Formula, Symmetry, System, Method, Result, measured
Mo4STe7, Cm, -2% biaxial strain in the (001) plane, rev-vdW-DF2, lattice parameter along the a axis 28.02 angstrom; unit cell dimension b 3.416 angstrom; lattice constant c 6.070 angstrom; ρ 7.644 g cm⁻³; ⟨d_NN⟩ 2.643 angstrom; smallest first-neighbour distance of tellurium 2.707 angstrom, -
AlGaP2, P-4m2, P-4m2 order with 67% unlike pairs, DFT-PBEsol, lattice parameter along the a axis 3.865 angstrom; lattice constant c 16.35 angstrom; ρ 3.236 g cm⁻³; ⟨d_NN⟩ 2.364 angstrom, -
Pr2MgSnO6, "P4/mmm, No. 123", under 5 GPa pressure, DFT-PBEsol, lattice parameter along the a axis 3.910 angstrom; lattice constant c 7.866 angstrom; ρ 7.191 g cm⁻³; ⟨d_NN⟩ 2.076 angstrom; smallest first-neighbour distance of praseodymium 2.583 angstrom; maximum distance from Pr to its first-shell neighbors 2.977 angstrom, -
ScInN2, C2/m, +0.75% biaxial strain in the (001) plane, DFT (LDA), lattice parameter along the a axis 14.10 angstrom; unit cell dimension b 3.247 angstrom; lattice constant c 6.325 angstrom; ρ 6.653 g cm⁻³; ⟨d_NN⟩ 2.237 angstrom; smallest first-neighbour distance of nitrogen 2.199 angstrom, -
K2TaNbO6, P4/mmm, -, DFT (LDA), lattice parameter along the a axis 3.953 angstrom; lattice constant c 7.906 angstrom; ρ 6.024 g cm⁻³; ⟨d_NN⟩ 2.139 angstrom; smallest first-neighbour distance of oxygen 1.976 angstrom; maximum distance from O to its first-shell neighbors 1.977 angstrom, -
rock-salt EuS, Fm-3m, -1.6% uniaxial strain along [111], DFT-PBE, lattice parameter along the a axis 5.821 angstrom; ρ 6.198 g cm⁻³; ⟨d_NN⟩ 2.911 angstrom; smallest first-neighbour distance of europium 2.911 angstrom; maximum distance from Eu to its first-shell neighbors 2.911 angstrom; ⟨ε_⊥⟩ 0.441 %, "unstrained EuS (cubic, Fm-3m): density = 5.75 g/cm³ (theoretical density); unstrained EuS (fcc, Fm-3m): a = 5.968 Å (298 K)"
hexagonal-diamond Ge, -, -, DFT-PBEsol, lattice parameter along the a axis 4.000 angstrom; lattice constant c 6.588 angstrom; ρ 5.285 g cm⁻³; ⟨d_NN⟩ 2.453 angstrom, "Ge (P63/mmc): a = 3.986, c = 6.577 Å (nanostructure, synchrotron X-ray diffraction); Ge (phase not stated): density = 5.33 g/cm³ (77 K)"
TaNb2VO10, "Amm2, No. 38", +1% (100) biaxial strain, DFT-PBEsol, lattice parameter along the a axis 7.005 angstrom; unit cell dimension b 7.098 angstrom; lattice constant c 9.348 angstrom; ρ 4.128 g cm⁻³; ⟨d_NN⟩ 1.816 angstrom; smallest first-neighbour distance of oxygen 1.719 angstrom, -
Ga3NSb2, P3m1, -, DFT-PBEsol, lattice parameter along the a axis 3.962 angstrom; lattice constant c 9.963 angstrom; ρ 5.722 g cm⁻³; ⟨d_NN⟩ 2.306 angstrom, -
WMo3Ru12, Pmm2, -3% uniaxial strain along [001], DFT-PBEsol, lattice parameter along the a axis 4.337 angstrom; unit cell dimension b 5.504 angstrom; lattice constant c 9.132 angstrom; ρ 12.83 g cm⁻³; ⟨d_NN⟩ 2.660 angstrom; smallest first-neighbour distance of tungsten 2.667 angstrom, -
Nb2AsP, Cm, -1.5% uniaxial strain along [100], DFT-r2SCAN, lattice parameter along the a axis 11.91 angstrom; unit cell dimension b 3.399 angstrom; lattice constant c 10.25 angstrom; ρ 7.289 g cm⁻³; ⟨d_NN⟩ 2.552 angstrom; smallest first-neighbour distance of niobium 2.510 angstrom, -
InGa3Al2N6, "Cm, No. 8", +1% uniaxial strain parallel to [100], DFT-PBEsol, lattice parameter along the a axis 12.00 angstrom; unit cell dimension b 3.201 angstrom; lattice constant c 7.610 angstrom; ρ 5.441 g cm⁻³; ⟨d_NN⟩ 1.933 angstrom; smallest first-neighbour distance of indium 2.087 angstrom, -
ordered Sn0.5Si0.5O2, "P-42_1m, No. 113", -, DFT-PBE, lattice parameter along the a axis 4.525 angstrom; lattice constant c 5.975 angstrom; ρ 5.722 g cm⁻³; ⟨d_NN⟩ 1.847 angstrom; smallest first-neighbour distance of silicon 1.807 angstrom; maximum distance from Si to its first-shell neighbors 1.906 angstrom, -
CsGaS2-mC16, -, -1% uniaxial strain parallel to [010], DFT-PBE, lattice parameter along the a axis 7.774 angstrom; unit cell dimension b 12.27 angstrom; lattice constant c 6.012 angstrom; ρ 3.357 g cm⁻³; ⟨d_NN⟩ 2.668 angstrom; smallest first-neighbour distance of sulfur 2.325 angstrom, "CsGaS2 (monoclinic TlGaSe2 type, layered, C2/c): a = 10.572, b = 10.571, c = 16.085 Å (single crystal, 293 K, single-crystal XRD, on the paper's own axes)"
V4CP2, "P-62m, No. 189", -4.5% uniaxial strain parallel to [11-20], DFT-PBE, lattice parameter along the a axis 9.513 angstrom; lattice constant c 3.206 angstrom; ρ 5.673 g cm⁻³; ⟨d_NN⟩ 2.111 angstrom; smallest first-neighbour distance of carbon 1.973 angstrom; maximum distance from C to its first-shell neighbors 2.103 angstrom, "unstrained V4CP2 (P-62m): a = 9.567, c = 3.166 Å (X-ray diffraction)"
NiCo2Si6, P-3m1, at 5 GPa, DFT-PBE, lattice parameter along the a axis 3.781 angstrom; lattice constant c 9.207 angstrom; ρ 5.028 g cm⁻³; ⟨d_NN⟩ 2.289 angstrom; average Ni-site bond length (8 nearest neighbors) 2.331 angstrom, -
HfWO5, I4mm, -, DFT-PBE, lattice parameter along the a axis 5.322 angstrom; lattice constant c 9.676 angstrom; ρ 5.359 g cm⁻³; ⟨d_NN⟩ 1.879 angstrom; smallest first-neighbour distance of oxygen 1.829 angstrom; maximum distance from O to its first-shell neighbors 2.022 angstrom, -
La2PdNiGa4, "Amm2, No. 38", -0.5% uniaxial strain parallel to [010], DFT-PBEsol, lattice parameter along the a axis 4.229 angstrom; unit cell dimension b 4.211 angstrom; lattice constant c 17.88 angstrom; ρ 7.530 g cm⁻³; ⟨d_NN⟩ 2.630 angstrom; smallest first-neighbour distance of lanthanum 3.204 angstrom, -
GeO2, "Ima2, No. 46", -, DFT-PBEsol, lattice parameter along the a axis 10.91 angstrom; unit cell dimension b 8.310 angstrom; lattice constant c 5.080 angstrom; ρ 3.018 g cm⁻³; ⟨d_NN⟩ 1.745 angstrom; shortest distance between germanium and a neighbouring atom 1.735 angstrom, GeO2 (amorphous): density = 3600 kg/m³
ordered Hf0.6Zr0.4N, "R-3m, No. 166", -, DFT (LDA), lattice parameter along the a axis 3.173 angstrom; lattice constant c 38.94 angstrom; ρ 11.56 g cm⁻³; ⟨d_NN⟩ 2.228 angstrom, -
GeSi5, "P2/m, No. 10", under 1 GPa pressure, DFT-PBEsol, lattice parameter along the a axis 6.672 angstrom; unit cell dimension b 3.857 angstrom; lattice constant c 9.434 angstrom; ρ 2.914 g cm⁻³; ⟨d_NN⟩ 2.349 angstrom; smallest first-neighbour distance of germanium 2.376 angstrom, -
ordered Sc0.5In0.25Al0.25N, "Pmmm, No. 47", +1.5% (001) biaxial strain, DFT-PBE, lattice parameter along the a axis 3.177 angstrom; unit cell dimension b 4.580 angstrom; lattice constant c 6.293 angstrom; ρ 5.219 g cm⁻³; ⟨d_NN⟩ 2.187 angstrom; smallest first-neighbour distance of nitrogen 2.110 angstrom, -
CaCo9Cd2, "P4/mbm, No. 127", -, DFT-PBE, lattice parameter along the a axis 8.211 angstrom; lattice constant c 4.947 angstrom, -
ordered Sc0.75In0.25N, "I4/mmm, No. 139", -, DFT-PBEsol, lattice parameter along the a axis 4.510 angstrom; lattice constant c 9.057 angstrom; ρ 5.511 g cm⁻³; ⟨d_NN⟩ 2.226 angstrom, -